Simulation summary

Formula	Space group	System	Method	Remark	Result	experiment
CoPt(11-20) slab	R-3m, No. 166	6.6 Å slab	GGA-PBEsol	-	magnetic moment per atom 1.14 Bohr magnetons per atom	-
PtNiCuZn(110) slab	Pmm2, No. 25	6.5 Å slab	GGA-PBE	-	average nearest-neighbor distance ⟨d_NN⟩ 2.572 Å; distance between the top and bottom atomic planes of the slab 4.633 Å; shortest interatomic distance 2.530 Å	-
VCr2O6(001) slab	P42/mnm, No. 136	17.1 Å slab	GGA-PBEsol	-	largest local magnetic moment (spin contribution) 2.179 Bohr magnetons	-
HfO2(100) slab	P42/nmc, No. 137	7.1 Å slab	GGA-PBEsol	-	theoretical E_g^dir 3.783 eV	bulk HfO2 (monoclinic, P21/c): smallest direct gap 5.61 eV (powder, 300 K, diffuse reflectance)
CsCNS(100) slab	Pnma, No. 62	4.0 Å slab	GGA-PBE	-	γ_surf 0.10 J m⁻²	-
Sn2Ge3Si3	Pm, No. 6	neutral Si self-interstitial, 32-atom supercell	GGA-PBEsol	-	mean density of states in a window of roughly ±0.4 eV centred on E_F 0.128 states/eV per atom	-
Na3VO4	I-42m, No. 121	-	GGA-PBE	-	theoretical largest energy gap near the Fermi level 3.941 eV; theoretical highest occupied to lowest unoccupied eigenvalue gap 3.941 eV	-
CaIn2(11-20) slab	P63/mmc, No. 194	4.9 Å slab	r²SCAN	doubtful	mean density of states in a window of roughly ±0.2 eV centred on E_F 0.672 states/eV per atom	-
trigonal Mg3Bi2(11-20) slab	-	4.7 Å slab	GGA-PBE	-	ionization energy 4.53 eV	-
wurtzite ZnS	P63mc, No. 186	Al dopant on a Zn site, 1 out of 18	LDA	doubtful: it includes the strain energy of another functional's geometry	substitutional energy 1.01 eV	-
trigonal Te	-	-	GGA-PBEsol	-	lattice parameter along the a axis 4.314 Å; c-axis lattice parameter 5.962 Å; density ρ 6.616 g cm⁻³; average nearest-neighbor distance ⟨d_NN⟩ 2.912 Å; shortest interatomic distance 2.912 Å	a = 4.457, c = 5.927 Å (hexagonal), density 6.25 g/cm³ (hexagonal-rhombohedral)
In3Ga2Al3N8	P3m1	Cd substituting for Ga (site 2 of 2), 1 in 6	GGA-PBEsol	-	theoretical largest energy gap near the Fermi level 0.557 eV; theoretical highest occupied to lowest unoccupied eigenvalue gap 0.000 eV	-
CdSb(010) slab	Pbca, No. 61	12.4 Å slab	vdW-DF-cx	-	γ_surf 0.49 J m⁻²	-
W2S3Se	Cm, No. 8	isolated sheet, 1L nanosheet	HSE	-	theoretical bandgap 2.44 eV	-
α-SnO	-	isolated sheet, 2 layers thick	BLYP	-	ionization energy 4.33 eV	SnO (P4/nmm): ionisation energy 4.65 eV (film, p-type, measured in air, photoelectron spectroscopy in air)
L10 AgAu(110) slab	P4/mmm, No. 123	10.3 Å slab	RPBE	-	γ_surf 0.87 J m⁻²	-
hexagonal GaN	-	S dopant on a N site, 1-in-18 doping, with -0.75% equibiaxial strain parallel to (0001)	GGA-PBEsol	-	lattice parameter along the a axis 3.159 Å; c-axis lattice parameter 5.330 Å; mean dopant–neighbour distance over the 4 closest atoms 2.255 Å; ΔV/V (per-atom volumes) 2.373 %	-
MoSeTe	P-3m1, No. 164	isolated sheet, 1L nanosheet	rev-vdW-DF2	-	E_form -0.34 eV atom⁻¹	-
TaW2Mo3	Cmm2, No. 35	-	vdW-DF-cx	doubtful: it includes the strain energy of another functional's geometry	E_form -0.04 eV atom⁻¹	-
Ca3SnH2(110) slab	Cmcm, No. 63	6.9 Å slab	GGA-PBEsol	-	distance between the top and bottom atomic planes of the slab 5.725 Å; shortest interatomic distance 2.200 Å	-
chalcopyrite AgAlTe2	-	In dopant on an Al site, 1 out of 10	optB88-vdW	doubtful: it includes the strain energy of another functional's geometry	substitutional energy 0.57 eV	-
InGaAs2	Pmn21	(100) surface, 16.5 Å film	r²SCAN	-	ionization energy 5.11 eV	-
GeSi2	Pm, No. 6	neutral Ge-site vacancy (site 4 of 4), 24-atom supercell	GFN1-xTB (tight binding)	-	theoretical highest occupied to lowest unoccupied eigenvalue gap 0.000 eV	-
2H-SiC	P63mc	-	HSE06@PBE	-	theoretical E_g^dir 5.079 eV	SiC (cubic, F-43m): smallest direct gap 6.0 eV (300 K)
TaS2	-	isolated sheet	GGA-PBEsol	doubtful	mean density of states in a window of roughly ±0.4 eV centred on E_F 0.604 states/eV per atom	-
NbH(001) slab	I4/mmm, No. 139	5.9 Å slab	LDA	-	theoretical bandgap 0.00 eV	-
GeSiO4	C2221, No. 20	neutral O-site vacancy (site 1 of 2), 24-atom supercell	r²SCAN	-	theoretical largest energy gap near the Fermi level 5.124 eV; theoretical highest occupied to lowest unoccupied eigenvalue gap 5.124 eV	-
NaBiS2	I41/amd, No. 141	-	LDA	-	mean atomic volume 22.2 Å³/atom	-
CrGeTe2	-	(10-10) thin film, with a thickness of about 11 Å, orientation given in the ordered crystal's own axes	GGA-PBEsol	-	mean density of states in a window of roughly ±0.2 eV centred on E_F 0.353 states/eV per atom; spin polarization near E_F 91.48 %; largest local magnetic moment (spin contribution) 3.598 Bohr magnetons	-
stishovite (SiO2)	P42/mnm	-	LAK	-	CBM effective mass 0.44 mₑ	SiO2 (amorphous): electron mass 0.5 m_e (film, tunnelling effective mass, thermally grown thin oxide, Fowler-Nordheim tunnelling)
Fe2Si	P-3m1	(10-10) surface, 10.2 Å film	GGA-PBE	-	γ_surf 2.14 J m⁻²	-
Al2SiO5	Pnnm, No. 58	Zn dopant on an Al site (6-fold site), 1 out of 8	MACE-MPA-0 (machine-learned potential)	-	substitutional energy 5.26 eV	-